Computed values

Calculations on rutile O₂Ru (+5.4% [110]/[001] shear strain) with HSE12s yield a calculated band gap of 0.00 eV. Measurements on unstrained O2Ru (rutile, P42/mnm) find a band gap of 0 eV (metallic, no gap). With r2SCANh, we obtain for tetragonal Ca₄Cs₂KRbSb₄ (No. 107) (uniaxial strain ∥ [100]: -1.5%, transverse dimensions constant) a calculated band gap of 2.38 eV. Calculations on monoclinic AsBiSb₂Sc₄ (No. 10) with HSE06 yield a calculated band gap of 0.00 eV. Calculations on rhombohedral O₈Sr₃V₂ (No. 166) ((101̄0) biaxial strain, ε∥ = +3%, ε⊥ = 0) with LC-ωPBE yield a calculated band gap of 10.74 eV. Measurements on unstrained O8Sr3V2 (R-3m) find an optical gap of 3.75 eV (powder, diffuse reflectance edge). With HSE06, we obtain for VInF3 (Pm-3m) a calculated band gap of 2.31 eV. With MS-PBEl, we obtain for tetragonal Bi₂SnZn (No. 122) a calculated band gap of 0.00 eV. Calculations on Ir2In2B (Immm) with HSE06 yield a calculated band gap of 0.00 eV. With HSE06, we obtain for MgCu2SiSeTe3 (Cm) a calculated band gap of 1.65 eV. Calculations on rhombohedral BeCd₃Se₃Te (No. 160) with r²SCAN yield a calculated band gap of 1.44 eV. Calculations on Ga2AlN2P (Imm2) (+2.4% biaxial strain in the (001) plane, other dimensions held) with r2SCAN0 yield a calculated band gap of 1.95 eV. With SCAN+rVV10, we obtain for rhombohedral BaI₆Rb₂Sr (No. 146) a calculated band gap of 4.51 eV. With HISS+SOC, we obtain for trigonal Pt₃Sc₂Zn (No. 164) a calculated band gap of 0.00 eV. With optPBE-vdW, we obtain for Li3Sb (Fm-3m) (+3.6% shear strain between [110] and [001]) a calculated band gap of 0.72 eV. Measurements on unstrained Li3Sb (β, Fm-3m) find a band gap of 1.25 eV. With SCAN0, we obtain for tetragonal Al₂GaInN₄ (No. 111) a calculated band gap of 4.10 eV. With GLLB-SC, we obtain for GaBr2I (C2/m) a calculated band gap of 4.78 eV. With AK13, we obtain for rhombohedral NaPt₂Se₃ (No. 166) a calculated band gap of 1.25 eV.